Computed values

Calculations on ScMn2Si2 (space group I4/mmm) with MACE-MPA-0 (machine-learned potential) yield a bulk modulus of 114 GPa.
Calculations on Rb2KPdCl4F2 (space group C2/m) with r2SCAN (remark: doubtful: the cell and its end members may not have kept one structure) yield a mixing energy relative to Rb2KPdF6 and Rb2KPdCl6 in the I4/m structure of -10.94 meV atom⁻¹.
With RS-DDH, we obtain for LuYTl2Te3S (space group Pm) a calculated band-gap energy of 1.48 eV.
With PBEsol, we obtain for ZrSnGe2O8 (space group Imm2) a direction-averaged hole mass mh (harmonic mean) of 1.583 m_0.
With LDA, we obtain for YTeF (space group Cmcm) a direction-averaged hole mass mh (harmonic mean) of 0.384 m_0.
Calculations on Ba2LaTaO6 (space group R-3) (-2% biaxial strain in the (0001) plane) with vdW-DF2 yield a calculated minimum vertical band gap of 3.738 eV.
Calculations on CuZr2 (space group C2/m) (at 2.5 GPa) with r2SCAN yield a wavenumber of the lowest-lying optical phonon at the Brillouin zone centre (negative if imaginary) of 97.93 cm^-1.
With HSE06, we obtain for La2YCd (space group P4/mmm) a mean atomic volume of 32.2 Å³ per atom.
In experiments on unstrained AgInSe2 (I-42d), the volume is 27.27 Å³/atom (diffraction). With HSEsol, we obtain for AgInSe2 (space group R-3m) (+0.75% uniaxial strain along [1-100]) a mean atomic volume of 21.9 Å³ per atom.
With mBEEF, we obtain for Sr4PbTe5 (space group I4/m) a ΔEf of -1.65 eV/atom.
With TPSS, we obtain for RhGeO4 (space group Cmmm) a DOS near EF (about ±0.2 eV) of 0.478 states/eV per atom.
In the lab, CdSe (P63mc) shows a thermal conductivity of 0.063 W/(cm K) (300 K). In the lab, CdSe (hexagonal, P63mc) shows a thermal conductivity of 6.9 W/(m K) (single crystal, along c, undoped). In the lab, CdSe (hexagonal, point group 6mm, P63mc) shows a thermal conductivity of 6.2 W/(m K) (single crystal, in the basal plane, 293 K). With PET-MAD-S 1.6 (machine-learned potential), we obtain for CdSe (space group P42/mnm) an average κL at 300 K of 2.170 W m⁻¹ K⁻¹, an in-plane (⊥ c) lattice thermal conductivity at 300 K of 1.975 W m⁻¹ K⁻¹, a c-axis lattice thermal conductivity at 300 K of 2.561 W m⁻¹ K⁻¹ and a mean κ_lat of the monoisotopic crystal at T = 300 K of 2.192 W m⁻¹ K⁻¹.
Calculations on Al2In2PAsSb2 (space group Fmm2) (-2% uniaxial strain along [100]) with r2SCAN yield a strain energy Es of 3.141 meV atom⁻¹ and a uniaxial stress (tension positive) of -1.817 GPa.
With r2SCAN, we obtain for WSiC2 (space group R3m) a mass per unit volume of 8.433 g cm⁻³, an average nearest-neighbor distance of 1.930 angstrom, a unit-cell edge length a of 3.099 angstrom, a c of 16.75 angstrom and an avg. NN distance at the W site (4 neighbors) of 2.052 angstrom.
Calculations on Hg3ZnS2Se2 (space group Cmm2) with LDA yield a wavenumber of the lowest-lying optical phonon at the Brillouin zone centre (negative if imaginary) of 19.86 cm^-1.
Calculations on Mg2CdZnSeS3 (space group Cm) with r2SCAN yield an average distance d_avg from Se to the 4 nearest atoms of 2.547 angstrom and an average distance d_avg from S to the 4 nearest atoms of 2.456 angstrom.